Computed values

formula, space group, case, method, calculated band gap [eV], observed
t-ZrO2, -, -0.8% [100] uniaxial strain, HSE06@PBE, 6.09, "unstrained ZrO2 (tetragonal, P42/nmc): band gap 5.8 eV"
Ta4WHfC6, P3m1, -, LDA (VWN), 0.00, -
tetragonal Cr6ZnGeC2, "P4/mmm, #123", -, DFT (LDA), 0.00, -
cubic BaZrO3, Pm-3m, +0.8% uniaxial strain along [111], GW (G₀W₀@PBE), 4.62, "unstrained BaZrO3 (perovskite, Pm-3m): band gap 5.0 eV (powder, optical spectroscopy)"
tetragonal Mg6CdZnO8, "P4/mmm, #123", +1.5% isotropic strain within the (001) plane, HSE06@PBE, 2.90, -
Re2AgAl, P4/mmm, -, r2SCAN+rVV10, 0.00, -
cubic BaTiO3, "Pm-3m, #221", -4.5% isotropic strain within the (110) plane, GW (G₀W₀@PBE), 2.83, "unstrained BaTiO3 (Pm-3m): band gap 3.41 eV (thermal gap from high-temperature equilibrium conductivity (above 600 C), conductivity minimum vs PO2)"
ZnTe, F-43m, +0.5% biaxial strain in the (001) plane, GW (G₀W₀@PBE), 1.90, unstrained ZnTe (F-43m): band gap 2.3 eV (300 K)